orthorhombic LiMn₂O₂F₃ in Cmcm by r2SCAN meta-GGA → magnetization M 0.0 μ_B/atom
Sr3MnO4F in Cc by r2SCAN meta-GGA → magnetization M 0.4 μ_B/atom
hexagonal manganese arsenide in P6₃/mmc, cell parameters taken from MnSb by DFT (PBE) → magnetization M 1.8 μ_B/atom [measured: unstrained MnAs (hexagonal NiAs-type, P63/mmc): saturation moment per atom 1.7 μB (single crystal, 0 K, magnetization)]
rhombohedral BiRuFe₂O₆ in R3 by r2SCAN meta-GGA → magnetization M 0.1 μ_B/atom
Rb3MgCo2F9 in P4/mmm by r2SCAN meta-GGA → magnetization M 0.0 μ_B/atom
NiFe2IrO6 in P-1 by PBE+U → magnetization M 0.1 μ_B/atom
gamma′-Fe₃NiN, uniaxial strain ∥ [110]: -1.5% by BLYP → magnetization M 1.5 μ_B/atom [measured: unstrained Fe3NiN (Pm-3m): saturation moment per atom 1.43 μB (powder)]
tetragonal MnFeCo₂ in I4̄m2, cell parameters taken from MnFePt₂ by DFT (PBEsol) → magnetization M 0.6 μ_B/atom
Hg2TiMnO6 in P4/mmm by DFT (PBE) → magnetization M 0.3 μ_B/atom
monoclinic HfZrV₂O₈ in Pm by r2SCAN meta-GGA → magnetization M 0.2 μ_B/atom
CuCr2S4 in Fd-3m, at 5 GPa by r2SCAN meta-GGA → magnetization M 0.7 μ_B/atom [measured: CuCr2S4 (spinel, Fd-3m) at ambient pressure: saturation moment per atom 0.71 μB (approximate value)]
tetragonal Mn₂PCl in P4mm by rev-vdW-DF2 → magnetization M 0.0 μ_B/atom
K3VB2O6 in Pnnm by PBE+U → magnetization M 0.2 μ_B/atom
Cr2SO4F2 in C2/c by r2SCAN meta-GGA → magnetization M 0.0 μ_B/atom
trigonal EuGeN₂ in P3m1, +2% biaxial strain parallel to (0001) by DFT (PBEsol) → magnetization M 1.7 μ_B/atom
Mn2HgSn in Pmmm, +1.5% biaxial strain in the (100) plane by DFT (PBE) → magnetization M 0.0 μ_B/atom
tetragonal Ba₂HgFeS₄ in P4/mmm, -0.5% biaxial strain parallel to (110) by HSEsol → magnetization M 0.5 μ_B/atom
orthorhombic CoAgCu₂ in Pmm2, uniaxial strain ∥ [001]: -1.6% by AM05 → magnetization M 0.4 μ_B/atom
rhombohedral Mn₂STe in R3̄m by DFT (PBEsol) (remark: not the ground state) → magnetization M 2.1 μ_B/atom
trigonal HgMnTe₂ in P3̄m1, cell parameters taken from CdMnTe₂ by DFT-LDA → magnetization M 1.0 μ_B/atom
Na2NiAlF7 in Imma by r2SCAN meta-GGA → magnetization M 0.2 μ_B/atom [measured: saturation moment per atom 0.00755 μB (spontaneous moment, extrapolated to 0 K, magnetisation)]
orthorhombic Mn₂OTe in Pmm2, cell parameters taken from Mn₂OSe by DFT (PBEsol) → magnetization M 0.0 μ_B/atom
trigonal IrCo₂ in P3̄m1, uniaxial strain ∥ [0001]: +2.4% by DFT-LDA (remark: not the ground state) → magnetization M 1.0 μ_B/atom
K2MnSe2O7 in P-421m by r2SCAN meta-GGA → magnetization M 0.0 μ_B/atom